Task: estimate the DFT-HSE06 result for cubic MgRhNiIn (F-43m).
Answer: electronic density of states near the Fermi level (within about 0.4 eV) 0.323 states/eV per atom

Q: What does DFT-r2SCAN give for a trigonal Be2HgZnTe4(11-20) slab (P3m1) (t_film = 4.2 Å)?
A: The ionization potential is 5.93 eV.

Q: What does DFT-r2SCAN give for a V_Cd^{0} center (site 3 of 3) in trigonal Cd3Zn3SSe5 (P3m1) (36 atoms/cell)?
A: The mean outward displacement of first-shell atoms from the defect site is -0.227 Å and the largest displacement magnitude among host-lattice atoms is 0.291 Å.

Task: estimate the BLYP result for monoclinic MnPdPt4 (C2/m) (remark: not the ground state; doubtful: it includes the strain energy of another functional's geometry).
Answer: formation energy from the elements -0.15 eV atom⁻¹

Q: What does DFT (LDA) give for monoclinic NbSnS3Se (Pm)?
A: The electronic density of states near the Fermi level (within about 0.4 eV) is 0.339 states/eV per atom.

Task: estimate the rVV10 result for a sheet of HfTiSSe3 (Pm) (1 layer).
Answer: electron work function 5.49 eV

Q: What does PBEsol+DMFT give for Co3Si (P63/mmc)?
A: The largest persistent d-electron local moment in the paramagnet is 0.267 Bohr magnetons and the maximum instantaneous local moment of a d shell is 1.434 Bohr magnetons.

Q: What does DFT-HSE06 give for a tetragonal Ga5PAs4(100) slab (I-4m2) (t_film = 7.9 Å)?
A: The theoretical E_g is 1.66 eV.
As measured, bulk Ga5PAs4 (alloy, F-43m) has a band gap of 1.62 eV (300 K).